First-principles data

Nb2SiTe4 (P-1); hybrid DFT (HSE06); theoretical bandgap energy: 0.37 eV [measured: Nb2SiTe4 (monoclinic layered, P21/c): band gap 0.3 eV (single crystal, 77 K, ARPES)]
TlAuI3 (C2/m); hybrid DFT (HSE06); theoretical bandgap energy: 0.97 eV
Tl3TiOF5 (P1); DFT (r2SCAN); theoretical bandgap energy: 3.76 eV
Cu2CdSnS4 (Pmn21); hybrid DFT (HSE06); theoretical bandgap energy: 1.14 eV [measured: Cu2CdSnS4 (stannite, I-42m): band gap 1.29 eV (direct)]
Ba3Ge2Si (Pnma); hybrid DFT (HSE06); theoretical bandgap energy: 0.00 eV
Zr3Fe3N (Fd-3m); DFT (r2SCAN); theoretical bandgap energy: 0.00 eV
AgInGeS3 (Cmcm); hybrid DFT (HSE06); theoretical bandgap energy: 1.65 eV
RbCdI3·H2O (Cc); hybrid DFT (HSE06); theoretical bandgap energy: 3.63 eV
Li2Sn3Br8 (C2/m); hybrid DFT (HSE06); theoretical bandgap energy: 3.14 eV
BeInF3 (Pnma); hybrid DFT (HSE06); theoretical bandgap energy: 3.05 eV
C14H12F3NO4 (P-1); r²SCAN+rVV10; theoretical bandgap energy: 2.52 eV
In3AsSe3 (Cm); GW (G0W0@r²SCAN); theoretical bandgap energy: 1.12 eV
Tl2(SeH)Cl (P21/m); r²SCAN+rVV10; theoretical bandgap energy: 1.63 eV
CdUO2(TeO3)2 (C2/m); hybrid DFT (HSE06); theoretical bandgap energy: 3.82 eV
HfMnRuAl (F-43m); DFT (r2SCAN); theoretical bandgap energy: 0.00 eV
La9Ni5O19 (Fmm2); hybrid DFT (HSE06); theoretical bandgap energy: 1.40 eV
RhBr3 (C2/m); hybrid DFT (HSE06); theoretical bandgap energy: 2.51 eV
Pm2TeS2 (P-3m1); hybrid DFT (HSE06) (remark: 4f levels left out); theoretical bandgap energy: 2.36 eV
GdCuO3 (Pnma); hybrid DFT (HSE06); theoretical bandgap energy: 1.54 eV
Sc5MgPt6 (Immm); DFT (r2SCAN); theoretical bandgap energy: 0.00 eV
Cs3PtO2 (Pnnm); hybrid DFT (HSE06); theoretical bandgap energy: 1.54 eV
Y5PtS4 (I4/mmm); DFT (r2SCAN); theoretical bandgap energy: 0.00 eV
YbCu2Ge2 (I4/mmm); DFT (r2SCAN); theoretical bandgap energy: 0.00 eV [measured: band gap 0 eV (metallic, no gap)]
Na4CuPt3O8 (C2/m); hybrid DFT (HSE06); theoretical bandgap energy: 2.67 eV
SrFeGaP (P4/nmm); hybrid DFT (HSE06); theoretical bandgap energy: 0.00 eV
SrEuBr2F2 (P4mm); hybrid DFT (HSE06); theoretical bandgap energy: 3.40 eV
Mg6ZnMnO8 (P4/mmm); hybrid DFT (HSE06); theoretical bandgap energy: 3.34 eV
K2RhBr2Cl4 (I4/mmm); hybrid DFT (HSE06); theoretical bandgap energy: 0.52 eV
WMo5 (C2/m); DFT (r2SCAN); theoretical bandgap energy: 0.00 eV
Ca2Cu2In (Cmmm); DFT (r2SCAN); theoretical bandgap energy: 0.00 eV
Sr4V2O4(Se2O5)(SeO3)4 (Fdd2); hybrid DFT (HSE06); theoretical bandgap energy: 4.15 eV [measured: band gap 2.66 eV (powder, UV-vis diffuse reflectance)]
Cs2Pu3O8(SeO3)2 (P-1); hybrid DFT (HSE06); theoretical bandgap energy: 2.74 eV